Computed values

At the HSE06 hybrid DFT level, PbHgF4 (lead mercury fluoride) (No. 141) shows a theoretical band gap of 4.0 eV.

At the r2SCAN+rVV10 level, AuClF (Ibam) shows a theoretical band gap of 1.5 eV.

At the HSEsol level, Rb3PS4 (Pnma) shows a volume of 29 Å³/atom.

According to r2SCAN meta-GGA, ScTiW2B6 (scandium titanium tungsten boride) (No. 38) has a formation energy of -0.8 eV/atom.

At the r2SCAN+U level, Mn3O5 (manganese oxide) (No. 15) shows a largest atomic moment of 3.34 μB, a magnetisation of 1.57 T, a size of the spin polarisation at Fermi level of 100 % and a lead of parallel spins over the best other order of 23 meV per magnetic atom.

At the r2SCAN meta-GGA level, Sr2TeBr2 (No. 164) shows a theoretical band gap of 3.3 eV.

At the r2SCAN+D4 level, (SO2)(SOF2) (P1) (anion: F) shows an energy of hydrolysis to HF of -0.45 eV per H₂O.

At the PBE+U level, LaVO3 (lanthanum vanadium oxide) (No. 166) (remark: the magnetic order is undecided) shows a magnetic moment of 0.0 μB/atom.

At the HSE06 hybrid DFT level, pyrite-type GeO2 shows a volume of 9 Å³/atom. Experimentally, GeO2 (P42/mnm) has a volume of 9.22 Å³/atom (diffraction).

At the r2SCAN+U+rVV10 fit to orders, mean field level, FePdOCl3 (No. 11) (transition: Néel) shows a mean-field Néel temperature by the fit to orders of 423 K.

According to r2SCAN meta-GGA, LiScCl3 (lithium scandium chloride) (No. 70) has a volume of 21 Å³/atom.

According to r2SCAN meta-GGA, intermetallic YRh3 (No. 194) has a magnetic moment of 0.0 μB/atom.